optB88-vdW run on tetragonal Mg2YPd3 in P4/mmm, no. 123 finished: formation energy = -0.82 eV per atom
r²SCAN+rVV10 run on MnIr7 in Fm-3m (remark: not the ground state) finished: near-Fermi-level density of states (DOS, window half-width ≈ 0.2 eV) = 0.994 states/eV per atom, electron spin polarization in an energy window around EF = 41.49 %, maximum spin magnetic moment on a single atom = 3.603 Bohr magnetons
DFT (r2SCAN) run on hexagonal CuRhO2 in P63/mmc, no. 194 finished: softest optical mode frequency at q = 0 (negative if unstable) = 42.33 cm^-1, average lattice thermal conductivity at 300 K = 67.69 W/(m K), basal-plane (⊥ c) lattice thermal conductivity at T = 300 K = 69.05 W/(m K), c-axis lattice thermal conductivity at 300 K = 64.96 W/(m K), lattice thermal conductivity (κxx + κyy + κzz)/3 at 300 K with one isotope per element = 69.22 W/(m K)
hybrid DFT (HSE06) run on stannite-type Ag2ZnGeS4 finished: formation energy = -0.47 eV per atom [measured: Ag2ZnGeS4 (phase not stated): formation enthalpy = -449.2 kJ/mol (298 K)]
DFT-PBEsol run on orthorhombic AgPSe in Pnma, no. 62 finished: ΘD (elastic) = 207.8 K
DFT-PBEsol run on trigonal Ti3Nb3Al2C4 in P-3m1, no. 164 (remark: without LO-TO splitting) finished: highest Γ-point phonon frequency = 661 cm^-1
r²SCAN+D3(BJ) run on monoclinic ScBi3Se4Cl4 in Cm, no. 8 finished: atomic volume = 28.8 Å³ per atom
AM05 run on orthorhombic barium disulfide in Immm, no. 71, under biaxial strain of +3.6% in the (010) plane (remark: without LO-TO splitting) finished: highest Γ-point phonon frequency = 487 cm^-1 [measured: BaS2 (C2/c): highest zone-centre phonon = 474 cm⁻¹ (nanostructure, Raman)]
PET-OMat-S (machine-learned potential) run on Mg4TeSe3 in Pm-3m, +2% biaxial strain in the (111) plane finished: energy relative to the unstrained structure = 6.399 meV atom⁻¹, average in-plane normal stress (+ tensile, − compressive) = 2.212 GPa
optB88-vdW run on hexagonal La2AgSi3 in P-6m2, no. 187 finished: near-Fermi-level density of states (DOS, window half-width ≈ 0.2 eV) = 0.625 states/eV per atom
hybrid DFT (HSE06) run on tetragonal SrAgO2 in P4/mmm, no. 123, +1.6% strain applied along the [001] axis (remark: without LO-TO splitting) finished: highest Γ-point phonon frequency = 561 cm^-1
AM05 run on orthorhombic HfTi2V6Mn3 in Immm, no. 71 (remark: doubtful: it includes the strain energy of another functional's geometry) finished: E_mix (ref. TiV2Mn and HfV2Mn, both Immm) = 3.527 meV atom⁻¹
PET-OMat-S (machine-learned potential) run on Y2Rh2In in Immm finished: atomic volume = 21.6 Å³ per atom
DFT (r2SCAN) run on monoclinic CsRbHOBr in Cm, no. 8 finished: Hill shear modulus = 4.61 GPa, aggregate Young's modulus Y (VRH) = 12.47 GPa, VRH Poisson's ratio = 0.351, vL (polycrystal) = 2.368 km/s, isotropic aggregate VS = 1.135 km/s, ΘD (elastic) = 123.3 K
DFT (r2SCAN) run on rhombohedral MgCdZnS3 in R3m, no. 160, +2% strain applied along the [11-20] axis finished: static dielectric constant = 8.2
DFT-PBEsol run on FrCs3Br4 in Cmmm finished: atomic volume = 47.3 Å³ per atom
hybrid DFT (HSE06) run on trigonal Sb2AlP2As in P-3m1, no. 164 (remark: doubtful: the k-mesh, or the interpolation on it, may be too coarse) finished: near-Fermi-level density of states (DOS, window half-width ≈ 0.2 eV) = 0.334 states/eV per atom
DFT-PBEsol run on cubic Hf3SiC in Pm-3m, no. 221 finished: mass density = 11.41 g/cm3, mean nearest-neighbour distance = 2.369 Å, length of lattice vector a = 4.375 Å, mean Hf-site bond distance (CN = 2) = 2.188 Å
hybrid DFT (HSE06) run on orthorhombic La2InGa3Al4 in Amm2, no. 38, +0.8% strain applied along the [001] axis finished: atomic volume = 21.4 Å³ per atom
hybrid DFT (HSE06) run on tetragonal RbAuC2 in P42/mmc, no. 131 finished: mass density = 4.531 g/cm3, mean nearest-neighbour distance = 1.957 Å, length of lattice vector a = 5.177 Å, avg. distance from Au to its 2 NNs = 1.971 Å
WC run on tetragonal Zr2TiZn in P42/mmc, no. 131, in the unit cell of Zr2TiAu finished: near-Fermi-level density of states (DOS, window half-width ≈ 0.2 eV) = 1.050 states/eV per atom
PET-OMat-S (machine-learned potential) run on monoclinic Sn2Ge2S3Se in Cm, no. 8, under biaxial strain of -2% in the (001) plane finished: atomic volume = 23.7 Å³ per atom
HISS+SOC run on hexagonal ScTiN in P-6m2, no. 187, in the unit cell of ScZrN finished: near-Fermi-level density of states (DOS, window half-width ≈ 0.2 eV) = 0.366 states/eV per atom
MACE-MPA-0 (machine-learned potential) run on orthorhombic Hf2WTiSi4 in Pmm2, no. 25 (remark: doubtful: it relaxed to a cell whose proportions differ from the given one's by over 8%; without LO-TO splitting) finished: highest Γ-point phonon frequency = 328 cm^-1